compound & symmetry & case & functional & remark & heat of formation [eV atom⁻¹] & experiment \\
\hline
Sn$_{3}$Cd$_{2}$O$_{8}$ & #12 & - & SCAN & doubtful: it includes the strain energy of another functional's geometry & -1.7 & - \\
NaLiAl2O4 & C2/m & - & WC & doubtful: it includes the strain energy of another functional's geometry & -2.7 & - \\
As1 Br1 Sn2 & Pmn2$_{1}$, orthorhombic & sheet, 1-layer-thick film & PBE & doubtful: it includes the strain energy of another functional's geometry & -0.3 & - \\
ordered Sn$_{0.5}$Ge$_{0.5}$Se$_{2}$ & #14 & - & MACE-MPA-0 (machine-learned potential) & - & -0.2 & - \\
TiZrHfN$_{3}$ & #44 & - & r²SCAN+rVV10 & - & -2.0 & - \\
Al$_{2}$BN$_{3}$ & #38 & - & vdW-DF-C09 & doubtful: it includes the strain energy of another functional's geometry & -1.2 & - \\
HfGe$_{2}$N$_{4}$ & #160 & - & PBEsol & doubtful & -0.5 & - \\
proustite (Ag$_{3}$AsS$_{3}$) & - & - & PBEsol & - & -0.1 & formation enthalpy = -0.1648 eV/atom (powder, 298 K, high-temperature reaction calorimetry) \\